Q: What does SCAN+rVV10 give for cubic lead scandium niobate?
A: The computed VBM–CBM gap is 2.90 eV.
When Pb2ScNbO6 (alloy, Pm-3m) is measured, the band gap is 3.2 eV (optical absorption edge).

Q: What does HSE06 hybrid DFT give for trigonal Al₃Au₂ [P-3m1, no. 164]?
A: The computed VBM–CBM gap is 0.00 eV.

Q: What does HSE06 hybrid DFT give for triclinic GaAl₂Zn₃Au₃Ti₃ [P-1, no. 2]?
A: The computed VBM–CBM gap is 0.00 eV.

Q: What does PBEsol+DMFT give for orthorhombic Ga₃Co₄V [Cmmm, no. 65] (ordered Cmmm structure with 42% unlike-atom pairs)?
A: The computed VBM–CBM gap is 0.00 eV.

Task: estimate the HSE06 hybrid DFT result for rhombohedral AlCo₄Mn₂Ge [R-3m, no. 166].
Answer: computed VBM–CBM gap 0.00 eV

Task: estimate the DFT (PBEsol) result for orthorhombic CoFe₃Y₂Ge₄ [C222, no. 21].
Answer: computed VBM–CBM gap 0.00 eV

Task: estimate the HSE06 hybrid DFT result for rhombohedral MnV₃Zn₂O₈ [R-3m, no. 166] (ε_biax = +1.5% in the (0001) plane, all other strains zero).
Answer: computed VBM–CBM gap 0.00 eV

Task: estimate the HSE06 hybrid DFT result for tetragonal Al₃Ir₂Fe [P4/mmm, no. 123].
Answer: computed VBM–CBM gap 0.00 eV

Q: What does DFT-LDA give for B2 ScRh [Pm-3m]?
A: The computed VBM–CBM gap is 0.00 eV.
In experiments on it, the band gap is 0 eV (CsCl type, a metal, no gap).

Q: What does HISS give for monoclinic indium monoselenide (InSe) [C2/m, no. 12] (uniaxially strained by +2% along [100])?
A: The computed VBM–CBM gap is 2.11 eV.
Experiment gives unstrained InSe (phase not stated) a band gap of 1.32 eV (0 K).

Q: What does vdW-DF give for tetragonal ZnNi₆Mn [P4/mmm, no. 123]?
A: The computed VBM–CBM gap is 0.00 eV.

Task: estimate the HSE06 hybrid DFT result for monoclinic Sr₂Pb₂Mg₂P₂BiSb [Cm, no. 8].
Answer: computed VBM–CBM gap 0.71 eV

Q: What does DFT (PBEsol) give for tetragonal Ga₂Li₂Y [I4/mmm, no. 139]?
A: The computed VBM–CBM gap is 0.00 eV.

Task: estimate the vdW-DF-cx result for monoclinic germanium tetrafluoride (GeF₄) [C2/c, no. 15] (under biaxial strain of +3% in the (010) plane).
Answer: computed VBM–CBM gap 6.04 eV

Q: What does PBE0 give for tetragonal terbium oxytelluride (Tb₂O₂Te) [I4/mmm, no. 139]?
A: The computed VBM–CBM gap is 2.62 eV.

Task: estimate the HSE06 hybrid DFT result for orthorhombic Lu₂LaO₄ [Cmcm, no. 63].
Answer: computed VBM–CBM gap 0.00 eV

Q: What does TASK give for tetragonal ZnCoHfSc [P4mm, no. 99] (magnetic moments reversed on every other (001) plane)?
A: The computed VBM–CBM gap is 0.00 eV.

Task: estimate the DFT (PBEsol) result for ferroelectric lithium tantalate.
Answer: computed VBM–CBM gap 3.69 eV
In the lab, LiTaO3 (R3c) shows a band gap of 4.7 eV.

Task: estimate the B3PW91 result for rhombohedral CdZnCaSeO₆ [R3, no. 146] (constrained to the CaZnCdTeO₆ lattice) (remark: doubtful: a control may not isolate what it is meant to, or may not be quite as described).
Answer: computed VBM–CBM gap 3.17 eV

Task: estimate the HSEsol result for triclinic PdCo₂Se₄ [P-1, no. 2] (ordered P-1 structure).
Answer: computed VBM–CBM gap 0.00 eV

Q: What does HISS give for orthorhombic Cu₃Pt₆WMo₂ [Cmmm, no. 65]?
A: The computed VBM–CBM gap is 0.00 eV.

Task: estimate the r2SCAN meta-GGA result for TlLi2BiCl6 [R-3] (at 0.5 GPa).
Answer: computed VBM–CBM gap 3.68 eV

Task: estimate the HSE12s result for Zn6CTeCl6 [P4/mmm].
Answer: computed VBM–CBM gap 0.00 eV

Task: estimate the HSE06+D3(BJ) result for hexagonal YHCl₂ [P6₃/mmc, no. 194] (uniaxial [1-100] strain of +1%, laterally clamped).
Answer: computed VBM–CBM gap 5.31 eV